BaSr3Al2Nb2O12 (I4mm) by r²SCAN -> atomic volume 12.2 Å^3/atom
W₂Si₃C₅ (I4̄m2, #119) by r²SCAN -> atomic volume 11.4 Å^3/atom
ReWS₄ (P6̄m2, #187), P = 2 GPa by rev-vdW-DF2 -> atomic volume 17.1 Å^3/atom
L10 RhTi by revTPSS -> atomic volume 14.5 Å^3/atom; vs expt.: volume = 14.60 Å³/atom (diffraction)
isoferroplatinum (FePt₃) by GGA-PBE (remark: not the ground state) -> atomic volume 15.0 Å^3/atom; vs expt.: volume = 14.42 Å³/atom (diffraction)
GaInSc₂Se₆ (P3̄m1, #164) by DFT-LDA -> atomic volume 24.6 Å^3/atom
PbMoCSn (Pmm2, #25) by GGA-PBE -> atomic volume 22.5 Å^3/atom
BaSeO₄ (F4̄3m, #216) by GGA-PBEsol -> atomic volume 18.1 Å^3/atom; vs expt.: BaSeO4 (Pnma): volume = 15.65 Å³/atom (diffraction)
Cu₄CdMgSi₂Se₈ (Pm, #6), (001)-plane biaxial strain: +2% by CHGNet 0.3.0 (machine-learned potential) -> atomic volume 23.0 Å^3/atom
Pb₃C₂Ge (P3m1, #156) by GGA-PBEsol -> atomic volume 22.0 Å^3/atom
Hg₆S₂SeTe₃ (Cm, #8), (001)-plane biaxial strain: +1% by Stillinger-Weber (force field) -> atomic volume 29.9 Å^3/atom
ordered Mg₀.₅Cd₀.₅Se (R3m, #160) by MACE-MPA-0 (machine-learned potential) -> atomic volume 28.7 Å^3/atom